Q: What does rev-vdW-DF2 give for orthorhombic BP (space group No. 42) (remark: doubtful: the gap is so narrow that the bands may be crossed or inverted)?
A: The calculated minimum vertical band gap is 0.875 eV.
In experiments on BP (F-43m), the smallest direct gap is 4.25 eV (film, photo- and electroreflectance).

Q: What does r2SCAN meta-GGA give for wurtzite GaP ((0001)-plane biaxial strain: -1.5%)?
A: The electron effective mass m* is 0.32 m_e.
As measured, unstrained GaP (zincblende, F-43m) has an electron mass of 0.35 m_e (X minimum).

Task: estimate the PBE+D3(BJ) result for trigonal Cd2STe (space group No. 156) (ordered P3m1 structure with 12% unlike-atom pairs).
Answer: calculated VBM–CBM gap 0.0 eV

Task: estimate the DFT (PBEsol) result for monoclinic NbTi5C2N2 (space group No. 5) ((001)-plane biaxial strain: +1%).
Answer: volume 12 Å^3/atom

Q: What does DFT (PBE) give for rhombohedral CsNaCl2 (space group No. 166)?
A: The low-frequency dielectric constant is 8.

Task: estimate the GFN1-xTB (tight binding) result for SnSi5C6 (space group R3) (-2.25% uniaxial strain along [1-100], other dimensions held).
Answer: calculated VBM–CBM gap 2.6 eV

Q: What does DFT-LDA give for FeSi-type CoGe (at a pressure of 8 GPa) (remark: without LO-TO splitting)?
A: The highest Γ-point phonon frequency is 322 1/cm.

Q: What does SevenNet-l3i5+D3(BJ) (machine-learned potential) give for HfZrS4 (space group P-3m1) (+1.5% biaxial strain in the (0001) plane)?
A: The lowest optical phonon frequency at Γ (imaginary shown as negative) is 31.22 1/cm.

Q: What does DFT (PBEsol) give for orthorhombic TiNbMo2 (space group No. 44)?
A: The calculated VBM–CBM gap is 0.0 eV.

Q: What does HSE06@PBE give for tetragonal SrAl2HfO6 (space group No. 123)?
A: The calculated VBM–CBM gap is 3.9 eV.

Task: estimate the r2SCAN meta-GGA result for monoclinic HfZr2TiN4 (space group No. 10) ((001)-plane biaxial strain: +1.2%).
Answer: longest N–neighbour distance in the first coordination sphere 2.299 Å and strain along the (001) plane normal -1.004 %

Task: estimate the DFT (PBEsol) result for a nanosheet of WVTe4 (at the lattice parameters of WMoTe4).
Answer: E_vac − EF 4.9 eV

Q: What does PET-OMAD-S (machine-learned potential) give for rhombohedral Ta3MoVC5 (space group No. 160) ((11-20)-plane biaxial strain: +0.5%)?
A: The strain energy is 0.818 meV atom⁻¹ and the mean in-plane normal stress in the tension-positive convention is 2.594 GPa.

Q: What does DFT (PBE) give for β-FeB (space group Pnma) (+2% biaxial strain in the (001) plane)?
A: The longest B–neighbour distance in the first coordination sphere is 1.808 Å and the strain along the (001) plane normal is -1.409 %.

Task: estimate the MACE-MPA-0 (machine-learned potential) result for Ni4As3Bi (space group Pmm2).
Answer: B0 118 GPa

Task: estimate the SevenNet-l3i5+D3(BJ) (machine-learned potential) result for tetragonal RbTlO (space group No. 129).
Answer: ΔHf -0.9 eV atom⁻¹

Task: estimate the PET-OMat-S (machine-learned potential) result for tetragonal PbSi6C7 (space group No. 119).
Answer: Voigt–Reuss–Hill shear modulus 150.4 GPa, E_Hill 355.1 GPa, elastic constant C11 425.8 GPa, elastic constant C12 21.80 GPa, elastic constant C13 111.2 GPa and elastic constant C33 326.8 GPa

Task: estimate the PBE+D3(BJ) result for trigonal MgBrI (space group No. 156) (-0.8% strain applied along the [11-20] axis).
Answer: average Poisson strain 0.189 %

Q: What does DFT-LDA give for cubic Al3BAs4 (space group No. 215) (remark: without LO-TO splitting)?
A: The highest Γ-point phonon frequency is 535 1/cm.

Task: estimate the DFT (PBE) result for CdZnSSe (space group P3m1) (+3% biaxial strain in the (11-20) plane, other dimensions held).
Answer: electron effective mass m* 0.08 m_e

Task: estimate the r²SCAN+SOC result for trigonal Pb4MgSnTe6 (space group No. 164) (remark: doubtful: it includes the strain energy of another functional's geometry).
Answer: ΔHf -0.5 eV atom⁻¹

Task: estimate the PET-OMAD-S (machine-learned potential) result for trigonal CdMgSSe (space group No. 156).
Answer: ΔHf -1.0 eV atom⁻¹

Q: What does r2SCAN meta-GGA give for trigonal ZrSn2S6 (space group No. 164)?
A: The calculated VBM–CBM gap is 1.3 eV.

Task: estimate the DFT (PBEsol) result for t-ZrO2.
Answer: B0 191 GPa
Experimentally, ZrO2 (phase not stated) has a bulk modulus of 212 GPa.